compound; space group; system; method; remark; calculated direct gap E_g,dir [eV]; experiment
Sr2HfSnO6; I4/m; -1% biaxial strain in the (001) plane; DFT-PBEsol; -; 4.301; -
C; Fd-3m; -; DFT-PBE; -; 5.584; smallest direct gap 7.02 eV (diamond, single crystal, 295 K, reflectance)
GaSb (gallium antimonide); -; -; DFT-PBEsol; doubtful: the gap is so narrow that the bands may be crossed or inverted; 0.068; band gap 0.67 eV (zincblende, 300 K)
rhombohedral SrPbF4 (strontium lead fluoride); #166; -; PBE0@PBE; -; 7.110; -
As4P3Br3; -; two-dimensional crystal, uniaxial strain of +2.4% parallel to the shortest primitive vector; DFT-PBE; -; 0.762; -
Pb5S3Te2; I-4m2; -; DFT-PBE; -; 0.636; -
tetragonal GeSiS4; #82; -; DFT (LDA); -; 2.450; -
alpha-Ga2O3; -; -; HSE06@PBE; -; 4.167; smallest direct gap 5.3 eV (α (corundum))
trigonal Al3P2As; #156; -; DFT-PBE; -; 2.357; -
trigonal CdHgSTe; #156; uniaxial [0001] strain of +1%; PBE0; -; 0.535; -
cubic TiO2 (titanium oxide); #227; +2.25% biaxial (001) strain at constant perpendicular cell length; GFN1-xTB (tight binding); -; 3.071; unstrained TiO2 (anatase, I41/amd): smallest direct gap 3.98 eV (experiment quoted from earlier work)
trigonal HfZrTi2S8 (hafnium zirconium titanium sulfide); #156; biaxial ε_∥ = +3%, (0001) plane; HSEsol; -; 0.835; -
monoclinic HfSnGeSi3N8; #6; -; LAK; -; 2.716; -
tetragonal Sr2ZrPbO6 (strontium zirconium lead oxide); #123; -; DFT-PBE; -; 1.244; -
monoclinic Sr4CuCoN4 (strontium copper cobalt nitride); #12; biaxial ε_∥ = +1%, (001) plane; RPBE; doubtful: the gap is so narrow that the bands may be crossed or inverted; 0.188; -
Bi2Se2Te; -; two-dimensional crystal, biaxial strain ε_∥ = +1.6%; DFT (LDA); -; 1.224; -